Calculations on Ti₂SnS₃Se₃ (space group #156) with DFT-LDA yield a density of states within about 0.2 eV of the Fermi level of 0.191 states/eV per atom. With r2SCAN+D3(BJ), we obtain for BiSbS4 (space group P1) (P1 order with 50% unlike pairs) a volume of 24 Å³/atom. With PET-OMat-S (machine-learned potential), we obtain for LaMnAl₄ (space group #51) a shear modulus (Hill average) of 49.15 GPa, a Young's modulus (Hill average) of 121.2 GPa, a Poisson's ratio (Hill average) of 0.233, a longitudinal speed of sound in a polycrystal of 5.653 km/s, a transverse speed of sound in a polycrystal of 3.334 km/s and an elastic Debye temperature of 413.0 K. Calculations on wurtzite InSb (space group P63mc) with DFT (PBEsol) yield a bulk modulus of 43 GPa. Experiment gives InSb (zincblende, F-43m) a bulk modulus of 47 GPa. With mTASK, we obtain for GaB₄As₃PSb (space group #1) (under an applied pressure of 6 GPa) a hole mass (harmonic mean over directions) of 0.199 m_e. With SCAN+rVV10, we obtain for C₆H₈O₄ (space group #1) (+3.6% equibiaxial strain in (010)) (remark: doubtful) an electron effective mass of 3.09 m_e. With PET-OMAD-S (machine-learned potential), we obtain for BeHgGe2As4 (space group Aem2) a transverse speed of sound in a polycrystal of 2.311 km/s and an elastic Debye temperature of 272.6 K. With DFT-LDA, we obtain for Cu4Cd2SiGeS8 (space group Amm2) (on the lattice of Cu4Zn2SiGeS8) a hole mass (harmonic mean over directions) of 0.433 m_e. With DFT-LDA, we obtain for Heusler HfCo₂Sn a magnetic moment of 0.4 μB/atom. In the lab, it shows a net moment of 0.502 μB/atom (or 2.15 when corrected for impurity phases, extrapolated to 0 K, by SQUID magnetometry, on an arc-melted, annealed sample). Calculations on VFePd4 (space group Cmmm) with DFT (PBEsol) (remark: doubtful) yield a volume of 14 Å³/atom. Calculations on HfPtS₃Te (space group #156) (under uniaxial strain of +4.5% in the [0001] direction, other dimensions fixed) with HSE12s (remark: doubtful: the result may have an error that comes from the set-up or the analysis) yield a reflectance at 589 nm of 43.61 %, a refractive index at 589 nm of 4.373 and an extinction coefficient at 589 nm of 1.466. Calculations on Pt₂Co₃Ni₂Al₇ (space group #10) with DFT (PBEsol) yield a density of states within about 0.4 eV of the Fermi level of 0.514 states/eV per atom, a spin polarisation near the Fermi level of -5.90 % and a largest spin moment on one atom of 0.538 μB. Calculations on LiLuNiPb (space group #216) (+0.5% equibiaxial strain in (001)) with DFT-LDA (remark: doubtful: the gap is so narrow that the bands may be inverted) yield a hole mass (harmonic mean over directions) of 0.226 m_e. Calculations on TaCoAg (space group #63) (+0.8% uniaxial strain parallel to [010]) with DFT (PBEsol) yield a density of states within about 0.2 eV of the Fermi level of 0.637 states/eV per atom, an energy relative to the unstrained cell of 0.424 meV/atom and a uniaxial stress, positive in tension of 1.310 GPa. With r2SCAN+D4, we obtain for C16H4Br4N4 (space group P-1) (+2.4% biaxial strain in the (100) plane) a volume of 14 Å³/atom. Calculations on Ti2WMoC4 (space group C2/m) with DFT (PBEsol) yield a lowest optical phonon at the zone centre (negative if imaginary) of 134.5 cm⁻¹.